DFT results

Within HSE06 hybrid DFT, the point defect Br_Se (site 4 of 4) in LaKGeSe4 (P21, no. 4) (1 of 16 replaced) is found to have a computed largest energy gap near the Fermi level of 1.882 eV and a computed energy gap between occupied and unoccupied states of 0.000 eV.

LuNiAl2 (Cmcm) was studied in SevenNet-l3i5 (machine-learned potential), where its formation energy per atom equals -0.67 eV atom⁻¹.

Within r2SCAN meta-GGA, the point defect Pt_Ir (next to 6 Ir, 2 Ru and 5 Si) in Ir3RuSi2 (Pmc21, no. 26) (1 of 12 replaced) is found to have a density of states within about 0.4 eV of the Fermi energy of 0.457 states/eV per atom.

Within SevenNet-0+D3(BJ) (machine-learned potential), AgCuC8N6 (Cm, no. 8) is found to have a formation energy per atom of 0.39 eV atom⁻¹.

Within HSE06 hybrid DFT, Sr4Ca4SiGe3 (I4mm) (remark: doubtful: it includes the strain energy of another functional's geometry) is found to have an energy of mixing ΔE_mix (reference states: SrCaGe and SrCaSi, both in space group P4/nmm) of 0.016 meV/atom.

Within MS1, Zr2SeTe3 (Pm, no. 6) (remark: doubtful: it includes the strain energy of another functional's geometry) is found to have a formation energy per atom of -1.04 eV atom⁻¹.

Within HSE06 hybrid DFT, gallium niobate (GaNbO4) (Pnc2, no. 30) is found to have a mean atomic volume of 10.6 Å³/atom. As measured, GaNbO4 (C2) has a volume of 12.59 Å³/atom (diffraction).

the (110) Ru2Ti3 surface (P4/mmm, no. 123) (4.3 Å thick film) was studied in vdW-DF-cx, where its density of states within about 0.2 eV of the Fermi energy equals 0.769 states/eV per atom.